DFT results

crystal & symmetry & case & experimental value & theory & remark & result \\
\hline
Si$_2$H$_4$O$_2$SSe & Pc & at 3 GPa & - & optB88-vdW & doubtful: the k-points may have missed a band edge, or a crossing of bands & electron effective mass m* 1.05 m_e \\
Mn$_3$Al$_2$Ge & Cmmm & - & - & LDA & - & DOS near E$_F$ (about ±0.2 eV) 0.544 states/eV per atom; spin polarisation near the Fermi level -43.91 %; largest local spin magnetic moment μ$_{spin}$ 2.453 μ_B \\
MgPbZn$_4$Te$_6$ & P3m1 & - & - & r²SCAN & - & formation energy per atom -0.57 eV per atom \\
Fe2CoPt2Ni3 & Pmmm & at 4 GPa & - & SevenNet-0 (machine-learned potential) & - & volume 12.1 Å³/atom \\
UPdAs$_2$ & P4/nmm & - & - & GGA-PBEsol & - & formation energy per atom -0.63 eV per atom \\
CaAt2 & P-3m1 & +2% biaxial strain in the (0001) plane & - & CAM-B3LYP & - & calculated direct band gap 6.383 eV \\
BiAsOS$_2$ & P4/nmm & - & - & MACE-MPA-0+D3(BJ) (machine-learned potential) & - & formation energy per atom -0.71 eV per atom \\
NbMnGaC & P-6m2 & - & - & PET-OMat-S (machine-learned potential) & - & Hill shear modulus 95.01 GPa; Young's modulus (Voigt–Reuss–Hill average) 234.8 GPa; elastic stiffness constant C$_{11}$ 270.0 GPa; elastic stiffness constant C$_{12}$ 92.78 GPa; elastic stiffness constant C$_{13}$ 94.31 GPa; elastic stiffness constant C$_{33}$ 233.2 GPa \\
Se$_2$S & P2$_1$ & -3.6% biaxial strain in the (001) plane & - & rev-vdW-DF2 & doubtful: it relaxed to a cell whose proportions differ from the given one's by over 8% & hole effective mass (harmonic mean over directions) 0.513 m_e; E(ε) − E(0) 7.416 meV per atom; mean in-plane stress σ$_∥$ (positive = tensile) -1.333 GPa \\
FePdSb & P4/nmm & spins 90° spiral & - & HSE12 & - & DOS near E$_F$ (about ±0.4 eV) 0.333 states/eV per atom; largest local spin magnetic moment μ$_{spin}$ 3.252 μ_B \\
Hg$_4$SSe$_2$Te & R3m & +0.75% biaxial strain in the (10-10) plane & - & HSE & - & calculated bandgap 0.00 eV \\
HgCdSTe & R3m & +2% biaxial strain in the (0001) plane & - & Stillinger-Weber (force field) & - & E(ε) − E(0) 6.657 meV per atom; mean in-plane stress σ$_∥$ (positive = tensile) 1.832 GPa \\
Hg3Cd5S7Se & P3m1 & on the lattice of Hg3Zn5S7Se & - & r²SCAN & - & electron effective mass m* 0.11 m_e \\
Rb$_2$LaYO$_4$ & P2/m & - & - & vdW-DF-cx & - & electron effective mass m* 0.62 m_e \\
Mg$_3$La$_3$NiPd$_2$ & P-62m & - & - & r²SCAN & - & calculated bandgap 0.00 eV \\
ordered Ta$_{0.5}$Nb$_{0.5}$W & Pmmm & -1.5% biaxial strain in the (001) plane & - & GGA-PBEsol & - & DOS near E$_F$ (about ±0.2 eV) 0.635 states/eV per atom; ⟨v$_F$⟩ 7.349 10⁵ m/s; E(ε) − E(0) 8.965 meV per atom; mean in-plane stress σ$_∥$ (positive = tensile) -5.907 GPa \\
gamma-InSe & R3m & +2.4% biaxial strain in the (10-10) plane, other dimensions held & unstrained InSe (rhombohedral, R3m): smallest direct gap = 1.35 eV & evGW0@r2SCAN & - & calculated direct band gap 1.409 eV \\
Cr$_2$B$_3$ & Cmcm & - & volume = 8.10 Å³/atom (diffraction) & optB86b-vdW & - & volume 7.8 Å³/atom \\
U$_2$N$_2$Se & P-3m1 & - & ordered moment = 2.3 μB (for U, 4 K, neutron diffraction) & GGA-PBEsol & - & DOS near E$_F$ (about ±0.2 eV) 1.896 states/eV per atom; spin polarisation near the Fermi level 56.53 %; largest local spin magnetic moment μ$_{spin}$ 1.237 μ_B \\
27H-carborundum & - & - & SiC (6H): band gap = 3.0 eV (approximate value) & DD-RSH-CAM & - & calculated bandgap 3.05 eV \\
SnPtS$_3$Te & P3m1 & +1.6% uniaxial strain along [11-20] & - & r2SCAN+rVV10 & - & mean transverse strain ε$_{trans}$ -0.576 % \\
ZrCrSi$_4$C$_6$ & Pmm2 & -3% uniaxial strain along [001], other dimensions held & - & GGA-PBEsol & - & magnetization M 0.00 μ_B/atom \\
thionyl difluoride & P2$_1$/c & at 1 GPa & - & HSE06+D3(BJ) & - & calculated bandgap 6.68 eV \\
Mg$_4$Sn$_3$ & Immm & at 1 GPa & - & TM & - & DOS near E$_F$ (about ±0.2 eV) 0.405 states/eV per atom \\